CaZrTe [#139], (001) face by r²SCAN+rVV10 -> work function 2.23 eV
Cs2NaSbI6 [#14], H_i by r²SCAN+rVV10, against HSE06's band edges -> defect's donor level, below the conduction-band bottom 1.29 eV, defect's acceptor level, above the valence-band top 1.40 eV, defect's deepest level, from the nearer band edge 1.29 eV
Ti on nitride planes Al·Al·Ga·Al·Ga·Al·Al·Al on GaN at −2.1% strain, In in channel plane 2 by DFT (PBEsol) (remark: planes in order from the GaN) -> mean barrier height 1.19 eV, least buckling of a nitride plane 0.59 Å, depth of the electron gas 3.51 Å
ZnNiO3 [#148] by r2SCAN meta-GGA -> energy of formation -1.20 eV/atom
C: diamond with 4 H added, in charge state −1, structure dbb8d9 by our DFT code (PBEsol) -> energy from the start 0.41 eV
Zr2OsPdAs2 [#11] by DFT (PBEsol) -> volume 16.5 Å³/atom
CsCo3O6 [#162], V_O[0], O-rich by r2SCAN meta-GGA -> defect formation energy 2.71 eV
PdBi [#194], (11-22) face by learned potential, on a structure that it relaxed and DFT didn't -> adsorption energy of H by a learned potential, which relaxed the structure 0.12 eV, adsorption energy of O by a learned potential, which relaxed the structure 1.59 eV, adsorption energy of H less that of O by a learned potential, which relaxed the structure -1.47 eV
MgCd3Te4 [#215] by HSE06 hybrid DFT -> theoretical least direct gap 2.01 eV
V5Si3 [P63/mcm] by r2SCAN meta-GGA -> volume 13.1 Å³/atom; vs experimental value: V5Si3 (I4/mcm): volume 13.21 Å³/atom (diffraction)
GdPt [#62], compare: elements by RPBE -> volume in RPBE 23.62 Å³ per atom, formation energy in RPBE -1.214 eV per atom, largest moment on an atom in RPBE 6.97 μB; vs experimental value: volume 22.25 Å³/atom (diffraction), formation enthalpy -218.6 kJ/mol (powder, direct synthesis calorimetry)
NdNi4Tl [F-43m] by r2SCAN meta-GGA -> density 10.73 g/cm³, states at Fermi level 0.587 per eV per atom
Mg3As2 [P-4m2] by r2SCAN meta-GGA -> theoretical band gap 1.71 eV; vs experimental value: Mg3As2 (cubic, Ia-3): band gap 2.6 eV
Nd3Cu4Ge4 [#71], (011) face by PET-MAD, on a structure that it relaxed and DFT didn't -> adsorption energy of H by a learned potential, which relaxed the structure -0.42 eV
GaAs, doped with 10^19.6 cm⁻³ Be, grown at 900 °C with anion share 0.53 by HSE (33% exact exchange) with PBEsol spin-orbit shift -> acceptor level 0.0205 eV
SrThRu4 [#164], (0001) face by DFT (PBE) -> work function 2.20 eV
ZrCuAl2 [#123] by r2SCAN meta-GGA -> net moment 0.00 μB/atom
BN: monolayer hexagonal BN with 1 O added, and 2 B and 1 N removed, structure 0bafca by our DFT code (PBEsol) -> energy from the start -0.94 eV
WC-type zirconium monotelluride by r²SCAN+rVV10 -> net moment 0.00 μB/atom
Se-doped Al39Ga9N48 under +0.5% strain by our DFT code (r²SCAN, Freysoldt) -> (+/−) depth -0.293 eV, correlation energy U 0.691 eV, optical ionisation energy 0.529 eV
RbAl(SO4)2 (aluminum rubidium sulfate) [#164] by r2SCAN meta-GGA -> net moment 0.00 μB/atom
BaPd2 [#74] by r²SCAN+rVV10 -> density 8.23 g/cm³, energy above competing phases 241 meV/atom, cohesive energy 4.12 eV/atom, states at Fermi level 0.28 per eV per atom
Na2MgSn [#194] by r²SCAN+rVV10 -> net moment 0.00 μB/atom
Si: the Si(001) surface with 1 Al and 2 O added, structure 8b07bf by r2SCAN meta-GGA -> energy from the start -2.42 eV
Co3CuAl4 [#229] by r2SCAN meta-GGA -> theoretical band gap 0.00 eV
KCuTe [P63/mmc] by r²SCAN+rVV10 -> theoretical band gap 1.12 eV
Hf2Pb [#139] by r²SCAN+rVV10 -> volume 22.1 Å³/atom
Cd in GaN by VASP (HSE06 on PBE+U geometries) -> radiative electron capture coefficient 0.534 10⁻¹³ cm³/s
Al4AsSb3 on +1%-strained Ga3InAs4 (cation first) by our DFT code (r²SCAN) (remark: positive if it keeps its carrier in the second material) -> conduction band offset 0.794 eV
Ra2SiS4 [#11] by HSE06 hybrid DFT -> theoretical band gap 4.28 eV
LuCoGa5 [#123] by r2SCAN meta-GGA -> energy of formation -0.43 eV/atom
ThGa2 [#141], (112) face by r²SCAN+rVV10 -> work function 4.03 eV